Simulation summary

| Compound | Symmetry | Case | Functional | Result | lab value |
|---|---|---|---|---|---|
| HgZn2Te3 | I-4m2 | - | vdW-DF-C09 | volume 31.3 Å³ per atom | - |
| tetragonal SrC2 | - | - | DFT-PBEsol | calculated band gap 1.39 eV | - |
| rocksalt ZrB | Fm-3m | - | DFT-PBEsol | volume 14.4 Å³ per atom | - |
| marcasite-type OsAs2 | - | - | B3PW91 | calculated band gap 1.76 eV | optical gap = 0.9 eV (at 300 K, by optical reflection, on a polycrystal) |
| L12 ScAl3 | - | - | PET-OMAD-S (machine-learned potential) | volume 16.9 Å³ per atom | - |
| diamond-cubic Ge | Fd-3m | +0.75% biaxial strain in the (001) plane | LAK | volume 24.5 Å³ per atom | unstrained Ge (Fd-3m): volume = 22.64 Å³/atom (298 K, diffraction) |
| cadmoindite (CdIn2S4) | - | - | MS2 | volume 23.1 Å³ per atom | volume = 22.48 Å³/atom (diffraction) |
| face-centered tetragonal In | - | +1% biaxial strain in the (110) plane | DFT-PBEsol | electron-phonon coupling constant λ 0.901; electrons' mean free path at 300 K 9.753 nm | unstrained In (fct, I4/mmm): electron–phonon coupling constant = 0.834 (tunnelling spectroscopy) |
| WVC2 | P-6m2 | - | DFT (r2SCAN) | formation energy -0.21 eV per atom | - |
| VB2 | R-3m | - | DFT-PBEsol | density 4.911 g/cm³; mean distance to the nearest neighbour 1.869 Å; lattice constant a 2.920 Å; lattice constant c 19.93 Å; mean distance from the V site to its 10 nearest neighbours 2.247 Å | VB2 (P6/mmm): density = 5.05 g/cm³ |
| rhombohedral YOF | - | - | SevenNet-0 (machine-learned potential) | lowest optical phonon at the zone centre (negative if imaginary) 127.0 cm⁻¹ | - |
| KCaF3 | Pm-3m | - | DFT-PBEsol | volume 17.1 Å³ per atom | - |